Ca3PBr3 (Pm-3m), -1.5% uniaxial strain along [001] / WC / energy relative to the unstrained cell 1.925 meV/atom / uniaxial stress, positive in tension -1.524 GPa
TlYSSe (P-6m2) / LC-ωPBE / calculated smallest direct gap 7.349 eV / shear modulus (Hill average) 26.72 GPa / Young's modulus (Hill average) 67.59 GPa / elastic constant C11 86.01 GPa / elastic constant C12 29.70 GPa / elastic constant C13 28.15 GPa
Ca3SrBa2As6 (R32) / HISS / calculated band gap 0.75 eV
tetragonal scheelite BiVO4 (I41/a), -2% biaxial strain in the (001) plane / GGA-PBEsol (remark: without LO-TO splitting) / highest zone-center phonon 824 cm-1 [measured: unstrained BiVO4 (monoclinic scheelite (clinobisvanite), C2/c): highest zone-centre phonon = 826 cm⁻¹ (powder, Raman spectroscopy)]